Simulation summary

With r2SCAN, we obtain for rocksalt ThAs a phonon-limited resistivity at 300 K along the best direction of 17.45 μΩ cm, a ratio of the highest to the lowest resistivity by direction of 1.00, a phonon-limited resistivity at 77 K by Ziman's formula in r2SCAN of 3.33 μΩ cm, a rise of the phonon-limited resistivity with temperature at 300 K in r2SCAN of 0.35 % per K, a Drude lifetime of the electrons at 300 K in r2SCAN of 9.7 fs and a plasma energy in r2SCAN of 5.37 eV. Calculations on ZrAgSn [P6₃mc] with PBEsol yield a phonon-limited resistivity at 300 K along the best direction of 28.97 μΩ cm, a ratio of the highest to the lowest resistivity by direction of 5.06, a phonon-limited resistivity at 77 K by Ziman's formula of 12.50 μΩ cm, a rise of the phonon-limited resistivity with temperature at 300 K of 0.35 % per K, a Drude lifetime of the electrons at 300 K of 10.0 fs and a plasma energy in PBEsol of 2.80 eV. Calculations on MgPt₂Be [P4/mmm] with PBEsol yield a phonon-limited resistivity at 300 K along the best direction of 3.49 μΩ cm, a ratio of the highest to the lowest resistivity by direction of 1.12, a phonon-limited resistivity at 77 K by Ziman's formula of 0.58 μΩ cm, a rise of the phonon-limited resistivity with temperature at 300 K of 0.39 % per K, a Drude lifetime of the electrons at 300 K of 24.7 fs and a plasma energy in PBEsol of 7.26 eV. With PBEsol, we obtain for D022 HfGa₃ a phonon-limited resistivity at 300 K along the best direction of 11.00 μΩ cm, a ratio of the highest to the lowest resistivity by direction of 1.10, a phonon-limited resistivity at 77 K by Ziman's formula of 1.93 μΩ cm, a rise of the phonon-limited resistivity with temperature at 300 K of 0.36 % per K, a Drude lifetime of the electrons at 300 K of 14.9 fs and a plasma energy in PBEsol of 5.38 eV. Calculations on Ga₃Al [Cm] with r2SCAN yield a phonon-limited resistivity at 300 K along the best direction of 8.26 μΩ cm, a ratio of the highest to the lowest resistivity by direction of 8.05, a phonon-limited resistivity at 77 K by Ziman's formula in r2SCAN of 2.78 μΩ cm, a rise of the phonon-limited resistivity with temperature at 300 K in r2SCAN of 0.36 % per K, a Drude lifetime of the electrons at 300 K in r2SCAN of 14.4 fs and a plasma energy in r2SCAN of 4.55 eV. With PBEsol, we obtain for LaAlSi₂ [P-3m1] a phonon-limited resistivity at 300 K along the best direction of 18.61 μΩ cm, a ratio of the highest to the lowest resistivity by direction of 6.86, a phonon-limited resistivity at 77 K by Ziman's formula of 3.10 μΩ cm, a rise of the phonon-limited resistivity with temperature at 300 K of 0.39 % per K, a Drude lifetime of the electrons at 300 K of 14.3 fs and a plasma energy in PBEsol of 3.63 eV. With PBEsol, we obtain for CaNiBN [P4/nmm] a phonon-limited resistivity at 300 K along the best direction of 31.07 μΩ cm, a ratio of the highest to the lowest resistivity by direction of 4.27, a phonon-limited resistivity at 77 K by Ziman's formula of 2.73 μΩ cm, a rise of the phonon-limited resistivity with temperature at 300 K of 0.477 % per K, a Drude lifetime of the electrons at 300 K of 21.1 fs and a plasma energy in PBEsol of 2.36 eV. Calculations on rocksalt LuS with PBEsol yield a phonon-limited resistivity at 300 K along the best direction of 19.58 μΩ cm, a ratio of the highest to the lowest resistivity by direction of 1.00, a phonon-limited resistivity at 77 K by Ziman's formula of 3.91 μΩ cm, a rise of the phonon-limited resistivity with temperature at 300 K of 0.35 % per K, a Drude lifetime of the electrons at 300 K of 4.5 fs and a plasma energy in PBEsol of 7.43 eV. With PBEsol, we obtain for KIn₄ [I4/mmm] a phonon-limited resistivity at 300 K along the best direction of 15.67 μΩ cm, a ratio of the highest to the lowest resistivity by direction of 3.08, a phonon-limited resistivity at 77 K by Ziman's formula of 4.50 μΩ cm, a rise of the phonon-limited resistivity with temperature at 300 K of 0.34 % per K, a Drude lifetime of the electrons at 300 K of 11.0 fs and a plasma energy in PBEsol of 4.69 eV. Calculations on γ-TiH [P4₂/mmc] with r2SCAN yield a phonon-limited resistivity at 300 K along the best direction of 16.59 μΩ cm, a ratio of the highest to the lowest resistivity by direction of 3.26, a phonon-limited resistivity at 77 K by Ziman's formula in r2SCAN of 3.57 μΩ cm, a rise of the phonon-limited resistivity with temperature at 300 K in r2SCAN of 0.381 % per K, a Drude lifetime of the electrons at 300 K in r2SCAN of 14.8 fs and a plasma energy in r2SCAN of 3.27 eV. Calculations on CuS [Cm] with PBEsol yield a phonon-limited resistivity at 300 K along the best direction of 17.43 μΩ cm, a ratio of the highest to the lowest resistivity by direction of 12.08, a phonon-limited resistivity at 77 K by Ziman's formula of 4.88 μΩ cm, a rise of the phonon-limited resistivity with temperature at 300 K of 0.36 % per K, a Drude lifetime of the electrons at 300 K of 15.7 fs and a plasma energy in PBEsol of 3.44 eV. In the lab, CuS (P63/mmc) shows a plasma energy of 4.02 eV (nanostructure, Drude fit). With PBEsol, we obtain for MgPd₂In [Fm-3m] a phonon-limited resistivity at 300 K along the best direction of 6.43 μΩ cm, a ratio of the highest to the lowest resistivity by direction of 1.00 and a resistivity at 300 K of a square wire 8 nm wide of 17.4 μΩ cm. Calculations on Hf₂SnB₂ [P6₃/mmc] with r2SCAN yield a phonon-limited resistivity at 300 K along the best direction of 7.18 μΩ cm, a ratio of the highest to the lowest resistivity by direction of 1.68, a phonon-limited resistivity at 77 K by Ziman's formula in r2SCAN of 1.19 μΩ cm, a rise of the phonon-limited resistivity with temperature at 300 K in r2SCAN of 0.397 % per K, a Drude lifetime of the electrons at 300 K in r2SCAN of 21.4 fs and a plasma energy in r2SCAN of 5.25 eV. Calculations on LaThSi₂ [Cmcm] with PBEsol yield a phonon-limited resistivity at 300 K along the best direction of 31.11 μΩ cm, a ratio of the highest to the lowest resistivity by direction of 1.63, a phonon-limited resistivity at 77 K by Ziman's formula of 5.84 μΩ cm, a rise of the phonon-limited resistivity with temperature at 300 K of 0.37 % per K, a Drude lifetime of the electrons at 300 K of 15.4 fs and a plasma energy in PBEsol of 2.94 eV. Calculations on LiIrAuIn₄ [P4/mmm] with PBEsol yield a phonon-limited resistivity at 300 K along the best direction of 13.61 μΩ cm, a ratio of the highest to the lowest resistivity by direction of 1.15, a phonon-limited resistivity at 77 K by Ziman's formula of 3.04 μΩ cm, a rise of the phonon-limited resistivity with temperature at 300 K of 0.34 % per K, a Drude lifetime of the electrons at 300 K of 8.7 fs and a plasma energy in PBEsol of 6.30 eV. Calculations on La₃AlBr₃ [Pm-3m] with PBEsol yield a phonon-limited resistivity at 300 K along the best direction of 25.29 μΩ cm, a ratio of the highest to the lowest resistivity by direction of 1.00, a phonon-limited resistivity at 77 K by Ziman's formula of 4.38 μΩ cm, a rise of the phonon-limited resistivity with temperature at 300 K of 0.36 % per K, a Drude lifetime of the electrons at 300 K of 34.3 fs and a plasma energy in PBEsol of 2.37 eV.